{"formula": "(11-20)-oriented trigonal Al2AsSb surface", "sg": "P3m1, No. 156", "case": "6.3 Å thick", "xc": "HSE12", "remark": "doubtful: it includes the strain energy of another functional's geometry", "surface energy [J/m²]": 0.64}
{"formula": "Zn3BPO7", "sg": "Cm", "xc": "r2SCAN meta-GGA", "remark": "doubtful", "hole mass (harmonic mean over directions) [m_e]": 1.748}
{"formula": "rhombohedral CrLaO3", "experiment": "CrLaO3 (Pnma): formation enthalpy = -1536 kJ/mol (298.15 K, from solid-state cell emf measured at 875-1175 K)", "xc": "r2SCAN meta-GGA", "remark": "not the ground state", "formation energy [eV per atom]": -3.20}
{"formula": "Ti5Te", "sg": "Cmmm", "case": "(100) surface, 4.0 Å film", "xc": "r2SCAN meta-GGA", "work function [eV]": 3.84}
{"formula": "PbFAt", "case": "Ag substituting for Pb in a sheet, 1 in 8", "xc": "HSE06 hybrid DFT", "computed widest gap near the Fermi level [eV]": 1.800, "computed gap between filled and empty levels [eV]": 0.000}
{"formula": "hexagonal CrV5", "sg": "P63/mmc, No. 194", "xc": "HSE12s", "density of states within about 0.4 eV of the Fermi level [states/eV per atom]": 0.415}
{"formula": "PtAl3", "sg": "Pnma", "case": "(010) surface, 11.5 Å film", "xc": "HSE12s", "remark": "doubtful: it includes the strain energy of another functional's geometry", "surface energy [J/m²]": 1.57}
{"formula": "monoclinic Ga4Ge4TeS3", "sg": "Pm, No. 6", "xc": "rev-vdW-DF2", "density [g/cm³]": 4.526, "mean distance to the nearest neighbour [Å]": 2.426, "lattice constant a [Å]": 6.699, "lattice constant b [Å]": 3.886, "lattice constant c [Å]": 11.39, "β of the conventional cell [°]": 101.2}